Li2ZnSnSe4 (Pc): calculated and measured properties

### Band gap
| source | value | notes |
|---|---|---|
| DD-RSH-CAM with spin-orbit coupling, on the r2SCAN structure | 3.14 eV | calculated |
| an optimally tuned hybrid with spin-orbit coupling, on the r2SCAN structure | 3.09 eV | calculated |
| B3LYP | 2.74 eV | calculated |
| HSE06 | 2.60 eV | calculated |
| r2SCANh, on the r2SCAN structure | 2.62 eV | calculated |
| G0W0@HSE06, on the r2SCAN structure | 3.30 eV | calculated |
| G0W0@r2SCAN, plus r2SCAN's shift by spin-orbit coupling, on the r2SCAN structure | 3.01 eV | calculated |
| mBJ, on the r2SCAN structure | 2.47 eV | calculated |
| mBJ | 2.48 eV | calculated |
| r²SCAN | 2.07 eV | calculated |
| PBE | 1.53 eV | calculated |
| CAM-B3LYP, on the r2SCAN structure | 5.11 eV | calculated |
| HSE06, on the r2SCAN structure | 2.56 eV | calculated |
| LAK | 2.20 eV | calculated |
| expt. | 2.0 eV | monoclinic |
| expt. | 1.87 eV | monoclinic |

### Density
| source | value | notes |
|---|---|---|
| r2SCAN+rVV10 | 4.37 g/cm³ | calculated |
| r²SCAN | 4.28 g/cm³ | calculated |
| HSEsol | 4.4 g/cm³ | calculated |
| expt. | 4.362 g/cm³ | monoclinic, calculated from X-ray cell |

### Volume
| source | value | notes |
|---|---|---|
| PBE | 25.58 Å³/atom | calculated |
| PBE+D3 | 24.09 Å³/atom | calculated |
| vdW-DF-cx | 24.76 Å³/atom | calculated |
| PBE0 | 24.94 Å³/atom | calculated |
| LDA | 23.36 Å³/atom | calculated |
| r2SCAN0 | 24.62 Å³/atom | calculated |
| HSE06 | 24.86 Å³/atom | calculated |
| r²SCAN | 24.89 Å³/atom | calculated |
| PBEsol | 24.39 Å³/atom | calculated |
| vdW-DF2 | 27.06 Å³/atom | calculated |
| LAK | 25.94 Å³/atom | calculated |
| MS2 | 24.7 Å³/atom | calculated |
| BLYP | 26.98 Å³/atom | calculated |
| optB88-vdW | 25.14 Å³/atom | calculated |
| expt. | 24.45 Å³/atom | 296 K, diffraction |